Computed values

RbLaAl2Ge2 (space group Pmm2)
functional: PET-MAD-S 1.6 (machine-learned potential)
remark: without LO-TO splitting
highest zone-center phonon: 376 cm⁻¹

MnCl2 (manganese(II) chloride) (space group C2/m), +2.4% isotropic strain within the (001) plane
functional: HSE06
magnetic moment: 0.00 μB per atom

epsilon-FeSi (space group P213)
functional: WC
volume: 10.7 Å³ per atom

YHg (space group Pm-3m), +1% isotropic strain within the (001) plane
functional: LDA (VWN)
density of states within about 0.2 eV of the Fermi level: 1.194 states/eV per atom
mean Fermi velocity: 3.137 10⁵ m/s

K3ClI2 (space group P-3m1)
functional: PBEsol
electron effective mass: 0.36 electron masses

WMoN2 (space group Amm2)
functional: r²SCAN
volume: 10.2 Å³ per atom

InYAl2N4 (space group P-42m)
functional: rev-vdW-DF2
formation energy: -1.05 eV per atom

TiCrI6 (space group R3)
functional: B3LYP
largest spin moment on one atom: 3.198 μB

SrTiO3 (strontium titanate) (space group R3m)
functional: PBE+SOC
energy relative to the P4mm structure: -0.38 meV/atom

BaSrTi2O6 (BST50) (space group Amm2)
functional: HSE06
computed smallest direct gap: 3.674 eV
expt.: BaSrTi2O6 (alloy, Pm-3m): smallest direct gap 3.96 eV (film, optical transmittance)

CoZnCr4O8 (space group F-43m)
functional: rigid-ion Morse (force field)
shear modulus (Hill average): 76.66 GPa
Young's modulus (Hill average): 202.5 GPa
elastic constant C11: 262.0 GPa
elastic constant C12: 151.3 GPa
elastic constant C44: 95.35 GPa
Poisson's ratio (Hill average): 0.321

ZnPb4Se4S4 (space group R3m)
functional: PET-OMAD-S (machine-learned potential)
elastic constant C44: 7.18 GPa

ordered Sc0.5Ga0.5N (space group R-3m)
functional: PBE+D2
remark: doubtful: it includes the strain energy of another functional's geometry
formation energy: -1.05 eV per atom

KNaFeF4 (space group I4mm), pressurized to 9 GPa
functional: PBEsol
magnetic moment: 0.00 μB per atom

Pt3Ni4 (space group C2/m), AFM, alternating (010) planes
functional: PBE
density: 14.87 g/cm³
mean distance to the nearest neighbour: 2.530 Å

Mo3SnS4Se4 (space group Pmm2), -1.5% isotropic strain within the (010) plane
functional: PBE+D3(BJ)
volume: 19.5 Å³ per atom

CaTiO3 (calcium titanate) (space group P4mm)
functional: PBE+U
mean electronic relative permittivity: 5.091
long-wavelength refractive index (mean over directions): 2.256
birefringence (extraordinary less ordinary index): -0.067
expt.: CaTiO3 (Pnma): electronic permittivity 6 (square of refractive index); CaTiO3 (perovskite, Pnma): size of the birefringence 0.017 (at 589 nm); CaTiO3 (perovskite, optically isometric): refractive index 2.38 (at 589 nm, stabilised by a few per cent calcium aluminate in solid solution)

CsCl-type LaZn
functional: PBE
formation energy: -0.31 eV per atom
expt.: formation enthalpy -60 kJ/mol (give or take 0.053, at 298 K, by solution calorimetry in tin)

layered hexagonal scandium nitride
functional: PBE
volume: 13.5 Å³ per atom
expt.: ScN (Fm-3m): volume 10.94 Å³/atom (diffraction)

ZrTe2 (space group P-3m1)
functional: r2SCAN+rVV10
elastic constant C13: 10.59 GPa
elastic constant C33: 36.45 GPa
elastic constant C44: 15.06 GPa
Poisson's ratio (Hill average): 0.200

PbGeSe3 (space group Cm)
functional: LDA
computed band gap: 0.00 eV

La2CdTiO6 (space group Fm-3m)
functional: HSEsol
computed smallest direct gap: 4.159 eV

Ga3PAs2 (space group I-4m2), in the unit cell of Al3PAs2
functional: PBEsol
remark: doubtful
mean electronic relative permittivity: 13.67
long-wavelength refractive index (mean over directions): 3.697

Pb3Si7 (space group I-4m2)
functional: PBEsol
volume: 25.2 Å³ per atom

ordered Mg0.5Cd0.5Cl2, atomically thin sheet, uniaxially strained in-plane by +4%, normal to a shortest lattice vector, remaining dimensions unchanged
functional: PBEsol
lowest optical phonon at the zone centre (negative if imaginary): 68.62 cm⁻¹

MoReTe4 (space group P-3m1)
functional: PBE
density of states within about 0.4 eV of the Fermi level: 0.459 states/eV per atom
spin polarisation near the Fermi level: 26.84 %
largest spin moment on one atom: 0.685 μB

Pb2ZrTiO6 (space group I4mm), +2.4% uniaxial strain along [001], other dimensions held
functional: PBEsol
mean electronic relative permittivity: 6.659
long-wavelength refractive index (mean over directions): 2.581
birefringence (extraordinary less ordinary index): -0.071
expt.: PbZr0.5Ti0.5O3 (alloy, P4mm): refractive index 2.54 (film, ellipsometry at 633 nm); PbZr0.5Ti0.5O3 (perovskite, P4mm): electronic permittivity 5.64 (film, spectroscopic ellipsometry)

MgSnN2 (space group Ima2)
functional: MACE-MPA-0 (machine-learned potential)
formation energy: -0.01 eV per atom

Mg3P2 (magnesium phosphide) (space group P-3m1)
functional: HSE06
computed band gap: 1.89 eV
expt.: Mg3P2 (Ia-3): band gap 1.6 eV (approximate value)

InGa2AlAs4 (space group Pm), uniaxially strained by +2.4% along [010]
functional: LDA
remark: doubtful: the gap is so narrow that the bands may be inverted
electron effective mass: 0.02 electron masses

marcasite-type RuSb2 (space group Pnnm), +2% biaxial strain in the (001) plane, other dimensions held
functional: TPSS
energy relative to the unstrained cell: 17.31 meV/atom
mean in-plane stress, positive in tension: 6.251 GPa

Zr3PtS8 (space group R-3m), -1% isotropic strain within the (11-20) plane
functional: PBE
volume: 22.4 Å³ per atom